{"compound": "In4GaAs5", "space_group": "No. 160", "method": "GGA-PBEsol", "bulk modulus [GPa]": 57}
{"compound": "GeSi2N4", "space_group": "I-42d", "system": "neutral Li interstitial, 28-atom cell, from the pure elements", "method": "GGA-PBEsol", "remark": "doubtful: it includes the strain energy of another functional's geometry", "formation energy E_f [eV]": 3.20}
{"compound": "pyrite-type RuTe2", "system": "(001) slab, 12.8 Å slab", "method": "GGA-PBEsol", "ionization potential [eV]": 4.87}
{"compound": "SnSi2", "space_group": "No. 164", "method": "GGA-PBE", "lattice parameter along the a axis [Å]": 4.149, "cell parameter along the c axis [Å]": 10.16, "mass density [g/cm^3]": 3.835, "average nearest-neighbor distance [Å]": 2.434, "minimum pair distance r_min (H atoms omitted) [Å]": 2.364}
{"compound": "Ag2CuAl2", "space_group": "No. 71", "system": "(001) slab, 20.4 Å slab", "method": "revPBE+D3(BJ)", "remark": "doubtful: it includes the strain energy of another functional's geometry", "surface energy γ [J m-2]": 2.07}
{"compound": "SrSi2", "space_group": "No. 213", "experiment": "volume 23.26 Å³/atom (diffraction)", "method": "GGA-PBE", "mean atomic volume [Å³ per atom]": 23.5}
{"compound": "half-Heusler TiNiSi", "system": "(110) slab, 9.9 Å slab", "method": "GGA-PBE", "electron affinity [eV]": 4.08}
{"compound": "C15 ZrMo2", "space_group": "Fd-3m", "system": "W substituting for Zr, 1 in 8", "method": "DFT-LDA", "density of states N(E) averaged over approximately E_F ± 0.4 eV [states/eV per atom]": 0.697}
{"compound": "1T-TiSe2", "system": "two-dimensional structure, 1-layer-thick film", "method": "rev-vdW-DF2", "vacuum work function [eV]": 5.51}
{"compound": "WMoN2", "space_group": "Imm2", "method": "GGA-PBEsol", "lattice parameter along the a axis [Å]": 2.844, "lattice constant b [Å]": 11.39, "cell parameter along the c axis [Å]": 4.928, "mass density [g/cm^3]": 12.80, "average nearest-neighbor distance [Å]": 2.161, "separation of the closest pair of atoms [Å]": 2.156}
{"compound": "GaAl3As4", "space_group": "Cc", "method": "GGA-PBEsol", "mean separation ⟨d⟩ between gallium and its 4 closest neighbors [Å]": 2.458}
{"compound": "Sn3Ge2", "space_group": "No. 127", "system": "(100) slab, 12.0 Å slab", "method": "r²SCAN", "vacuum work function [eV]": 4.22}
{"compound": "KYF4", "space_group": "No. 166", "system": "(11-20) slab, 7.9 Å slab", "method": "HSE06@PBE", "electron affinity [eV]": 0.92}
{"compound": "ScGaO3", "space_group": "No. 161", "system": "(11-20) slab, 5.2 Å slab", "method": "GGA-PBE", "ionization potential [eV]": 6.52}
{"compound": "Zn2SeTe", "space_group": "P2", "experiment": "ZnSe0.5Te0.5 (alloy, F-43m): band gap 2.3 eV", "method": "r²SCAN", "calculated energy gap [eV]": 0.99}
{"compound": "ilmenite-type LiNbO3", "space_group": "R-3", "system": "(10-11) surface, 13.0 Å film", "experiment": "LiNbO3 (R3c): electron affinity 1.5 eV", "method": "HSE06@PBE", "electron affinity [eV]": 3.02}
{"compound": "HfZrO4", "space_group": "No. 11", "system": "(010) slab, 3.6 Å slab", "method": "GGA-PBEsol", "average nearest-neighbor distance [Å]": 1.980, "extent of the slab's atomic coordinates along the surface normal [Å]": 1.912, "separation of the closest pair of atoms [Å]": 1.978}
{"compound": "InGa3O6", "space_group": "No. 8", "system": "silicon-on-gallium substitution (site 2 of 3), 16.7% Si-doped", "method": "GGA-PBE", "lattice parameter along the a axis [Å]": 12.88, "lattice constant b [Å]": 3.186, "cell parameter along the c axis [Å]": 5.969, "mean dopant–neighbour distance over the 4 closest atoms [Å]": 1.672, "change in cell volume per atom [%]": 0.823}
{"compound": "Ga2TeSe", "space_group": "R3m", "system": "sheet, 3 layers", "experiment": "GaTe0.5Se0.5 (alloy, monoclinic, C2/m): band gap 1.8 eV (nanostructure, photoluminescence)", "method": "PBE+D3(BJ)", "calculated energy gap [eV]": 0.61}
{"compound": "monoclinic HfO2", "experiment": "volume 11.53 Å³/atom (diffraction)", "method": "GGA-PBEsol", "mean atomic volume [Å³ per atom]": 11.3}
{"compound": "C", "system": "two-dimensional structure", "method": "HSEsol", "remark": "doubtful", "vacuum work function [eV]": 4.34}
{"compound": "SiO2", "space_group": "No. 182", "system": "neutral oxygen vacancy (site 2 of 2), 36-atom host supercell", "experiment": "undoped SiO2 (amorphous, fused silica): band gap 9.0 eV (298 K)", "method": "HSE", "calculated maximum gap around the Fermi energy [eV]": 6.744, "calculated HOMO-LUMO energy gap ΔE_HL [eV]": 6.744}
{"compound": "Zn2BiSbN4", "space_group": "I-4m2", "method": "revPBE", "density of states N(E) averaged over approximately E_F ± 0.4 eV [states/eV per atom]": 0.205}
{"compound": "VW2Si6", "space_group": "No. 69", "method": "SevenNet-0 (machine-learned potential)", "bulk modulus [GPa]": 219}